## K4TiSe4 in P-43m, No. 215
PET-OMAD-S (machine-learned potential) results
bulk modulus K: 17 GPa

## Mn3Fe3Ga2C2 in P-4m2, No. 115
MACE-MPA-0 (machine-learned potential) results
bulk modulus K: 152 GPa

## TiYTa2O8 in C2, No. 5
SevenNet-l3i5 (machine-learned potential) results
bulk modulus K: 119 GPa

## Co7Rh in Amm2, No. 38
MACE-MPA-0 (machine-learned potential) results
bulk modulus K: 207 GPa

## CaAg5 in P6/mmm, No. 191
MACE-MPA-0 (machine-learned potential) results
bulk modulus K: 59 GPa

## CuAu-ordered GaP0.5As0.5
GFN1-xTB (tight binding) results
bulk modulus K: 63 GPa

## HgZnSSe in Pmm2
GGA-PBE results
bulk modulus K: 54 GPa

## ZnO in R-3m, No. 166, in the NiO lattice
GGA-PBEsol results
bulk modulus K: 301 GPa
measured: unstrained ZnO (hexagonal, P63mc): bulk modulus 143 GPa (polycrystal, 293 K)

## BaSrZr2O6 in Pmm2
rigid-ion Morse (force field) results
remark: doubtful
bulk modulus K: 181 GPa

## Pb3HfTi2O9 in P4mm
SevenNet-l3i5 (machine-learned potential) results
bulk modulus K: 57 GPa

## CoAg3Cu2Sn6 in P-3m1, No. 164
MACE-MPA-0 (machine-learned potential) results
bulk modulus K: 63 GPa

## hexagonal-diamond Ge in P6_3/mmc, No. 194, starting from the lonsdaleite prototype
RPBE results
bulk modulus K: 55 GPa
measured: Ge (diamond structure, Fd-3m): bulk modulus 74.9 GPa (295 K)

## Ni
GGA-PBE results
bulk modulus K: 199 GPa
measured: bulk modulus 177.3 GPa (fcc)

## rock-salt NbC in Fm-3m, on the lattice of NbN
GGA-PBE results
bulk modulus K: 359 GPa
measured: unstrained NbC (Fm-3m): bulk modulus 296 GPa

## Mg2Pb in P-3m1
PET-MAD-S 1.6 (machine-learned potential) results
bulk modulus K: 39 GPa
measured: Mg2Pb (Fm-3m): bulk modulus 38.6 GPa

## CoCuAl in P3m1
EAM (force field) results
remark: doubtful: it relaxed to a cell whose proportions differ from the given one's by over 8%
bulk modulus K: 83 GPa

## SnSi5Ge6 in Pm, No. 6
GFN1-xTB (tight binding) results
bulk modulus K: 74 GPa

## Fe7Co4Ni3 in P4mm, No. 99
MACE-MPA-0 (machine-learned potential) results
bulk modulus K: 186 GPa

## YPdCd in F-43m, No. 216
GGA-PBE results
bulk modulus K: 69 GPa

## Li4NCl in R-3m, No. 166
GGA-PBEsol results
bulk modulus K: 42 GPa

## NbAs in I4_1md, No. 109
GGA-PBEsol results
bulk modulus K: 178 GPa
measured: bulk modulus 179.6 GPa (tetragonal, powder, 300 K, high-pressure XRD)

## Cd5BeS3Se3 in P3m1, No. 156
GGA-PBEsol results
bulk modulus K: 59 GPa

## Li2NiHfS4 in P2/m
GGA-PBE results
bulk modulus K: 50 GPa

## PdAu3 in Pm-3m, No. 221, in the NiAu3 lattice
GGA-PBE results
bulk modulus K: 200 GPa

## Zr2CO in Fd-3m, No. 227
SevenNet-0 (machine-learned potential) results
bulk modulus K: 193 GPa

## TaNbSb2 in Imm2
PET-OMAD-S (machine-learned potential) results
bulk modulus K: 140 GPa

## MgCd2PAs in P3m1, No. 156
GGA-PBEsol results
bulk modulus K: 64 GPa

## BiVO4 in P2/m
GGA-PBE results
bulk modulus K: 147 GPa
measured: BiVO4 (C2/c): bulk modulus 150 GPa

## In3PAs2 in P6_3mc, No. 186
GFN1-xTB (tight binding) results
bulk modulus K: 58 GPa

## InAl2AsP2 in Cm, No. 8
GGA-PBE results
bulk modulus K: 70 GPa

## ordered Si0.5Ge0.5 in Imm2, No. 44
r²SCAN results
bulk modulus K: 85 GPa

## Ba3SSe2 in P-6m2
GGA-PBE results
bulk modulus K: 37 GPa